{"compound": "monoclinic ZnCd₃SSe₂Te", "space_group": "Cm", "method": "GLLB-SC", "calculated VBM–CBM gap [eV]": 1.13}
{"compound": "Au2AsPO8", "space_group": "C2", "method": "PET-OMat-S (machine-learned potential)", "remark": "doubtful: it relaxed to a cell whose proportions differ from the given one's by over 8%", "mean atomic volume [Å3/atom]": 16.0}
{"compound": "orthorhombic Ba₂SnO₄ (dibarium stannate)", "space_group": "Fmmm", "system": "lattice fixed to that of Sr₂SnO₄", "method": "DFT-HSE06", "average nearest-neighbor distance ⟨dNN⟩ [Å]": 2.129, "average nearest-neighbor distance at the 8-coordinate Ba site [Å]": 2.750}
{"compound": "tetragonal Ag₂MnPbTe₄", "space_group": "I4̄2m", "method": "PBEsol+SOC", "net magnetic moment μ [μB/atom]": 0.50}
{"compound": "tetragonal TaIr₂Ga", "space_group": "P4/mmm", "method": "DFT-PBEsol", "ρ0λ averaged over transport directions [10⁻¹⁶ Ω m²]": 9.347, "ρλ perpendicular to the c-axis [10⁻¹⁶ Ω m²]": 8.698, "ρλ along the c-axis [10⁻¹⁶ Ω m²]": 10.99, "Poisson's ratio (Hill)": 0.302, "speed of sound (longitudinal, polycrystalline) [km/s]": 4.937, "polycrystalline shear wave velocity [km/s]": 2.630}
{"compound": "triclinic Ba₂SbAs₃Bi₂", "space_group": "P1", "method": "DFT-r2SCAN", "crystal density [g/cm³]": 6.448, "average nearest-neighbor distance ⟨dNN⟩ [Å]": 2.780, "lattice parameter a [Å]": 5.259, "b-axis lattice constant [Å]": 7.635, "lattice parameter c [Å]": 7.853, "mean As–neighbor distance (2 nearest neighbors) [Å]": 2.624}
{"compound": "IrGe", "space_group": "P213", "experiment": "IrGe (Pnma): volume 15.37 Å³/atom (diffraction)", "method": "DFT-r2SCAN", "mean atomic volume [Å3/atom]": 14.5}
{"compound": "monoclinic BaHBr₂", "space_group": "P2/m", "method": "DFT-PBEsol", "total (electronic + ionic) dielectric constant": 8.6}
{"compound": "trigonal SrCa₂O₃", "space_group": "P3̄m1", "system": "at p = 12 GPa", "method": "DFT (LDA)", "lowest Γ-point phonon frequency excluding acoustic modes (imaginary reported as negative) [cm-1]": 143.9, "mean clamped-ion dielectric constant": 3.978, "n∞ (orientational average)": 1.994, "optical anisotropy Δn (ne − no)": 0.003}
{"compound": "monoclinic FeCo₂Pt₆Ni₃", "space_group": "C2/m", "method": "SevenNet-0 (machine-learned potential)", "mean atomic volume [Å3/atom]": 13.5}
{"compound": "orthorhombic Mg₃TaN₃", "space_group": "Cmcm", "system": "-2% biaxial strain parallel to (100)", "method": "MACE-MPA-0 (machine-learned potential)", "lowest Γ-point phonon frequency excluding acoustic modes (imaginary reported as negative) [cm-1]": 37.31}
{"compound": "monoclinic MgBe₂S₃", "space_group": "Cc", "method": "DFT-PBEsol", "Debye temperature from elastic wave velocities [K]": 537.3}